We ran DD-PBE0 on Al5As4InP2 [P3m1] (-1.5% (0001) biaxial strain, out-of-plane dimension fixed) and found that its calculated bandgap is 1.09 eV.

We ran HSE06 on BaO12S4Sc2 [P-1] (at the lattice parameters of BaSc2Se4O12) and found that its calculated bandgap is 5.13 eV.

As measured, unstrained Ta2O5 (Amm2) has a band gap of 4.0 eV (powder, diffuse reflectance). When ditantalum pentoxide (Ta2O5) [C2/m] (+2.4% strain applied along the [001] axis) is calculated with evGW@r2SCAN, the calculated bandgap is 6.04 eV.

When AuSbSn [P3m1] is calculated with r2SCAN+D3(BJ), the calculated bandgap is 0.00 eV.

We ran HISS on Cu2MnPt2 [R-3m] (at the lattice parameters of Pt2Cu2Al) and found that its calculated bandgap is 0.00 eV.

When BeCdPb2S4 [P3m1] is calculated with HSE06, the calculated bandgap is 1.26 eV.

When Nb11Ti [Cmmm] is calculated with r²SCAN, the calculated bandgap is 0.00 eV.

We ran B1WC on CFN [Imm2] (at 1 GPa) and found that its calculated bandgap is 7.40 eV.

When AuCoO2 [R-3m] is calculated with HSE06, the calculated bandgap is 1.36 eV.

When CS14 [R-3m] (under 8 GPa) is calculated with HSE06+D3, the calculated bandgap is 3.09 eV.

We ran HSE06 on O2SSbZr4 [P-6m2] (strained +2.25% in shear between [0001] and [1-100]) and found that its calculated bandgap is 0.00 eV.

When PdO2F2 [P-1] (at 1 GPa) is calculated with evGW0@PBEsol, the calculated bandgap is 2.76 eV.

We ran r²SCAN on ErZn5 [P6/mmm] and found that its calculated bandgap is 0.00 eV.

We ran revPBE0 on AuBr2ClK2Rb2 [P2/m] (under biaxial strain of +2.4% in the (001) plane) and found that its calculated bandgap is 4.61 eV.

We ran r2SCAN+D3(BJ) on carbon ditelluride (CTe2) [Cmce] (under 6 GPa) and found that its calculated bandgap is 0.00 eV.

When Al2HgTe4 [P-42m] is calculated with r2SCAN+rVV10, the calculated bandgap is 1.08 eV.